Simulation summary

triclinic RbCdYBr5Cl (P1); r2SCAN; average volume per atom: 37.1 Å^3/atom
orthorhombic ordered Mg0.5Zn0.5Se (Pna2_1); PET-OMat-S+D3(BJ) (machine-learned potential); average volume per atom: 24.3 Å^3/atom
YNiGe (P4/nmm); PBEsol; average volume per atom: 17.9 Å^3/atom
Y4Bi3Sb (Cmmm); r²SCAN+SOC; average volume per atom: 31.0 Å^3/atom
tetragonal Rb2MgH4 (I4/mmm); r²SCAN+D4; average volume per atom: 17.0 Å^3/atom
hexagonal RbSe (P-6m2); r2SCAN; average volume per atom: 39.2 Å^3/atom
trigonal Cd5MgS4Te2 (P3m1); MS0; average volume per atom: 28.0 Å^3/atom
tetragonal InAl2PAs2 (I-4m2), at 3 GPa; LDA; average volume per atom: 22.2 Å^3/atom
tetragonal BaSiN2 (I-42d); HSE06; average volume per atom: 14.3 Å^3/atom [experiment: BaSiN2 (Cmce): volume = 15.09 Å³/atom (150 K, diffraction)]
MoS3 (Imma), -2% biaxial strain in the (001) plane; CHGNet 0.3.0 (machine-learned potential); average volume per atom: 19.1 Å^3/atom
triclinic ZnInGaSe3Te (P1); PBEsol; average volume per atom: 26.8 Å^3/atom
cubic Hf3Sn (Pm-3n); PBEsol; average volume per atom: 21.0 Å^3/atom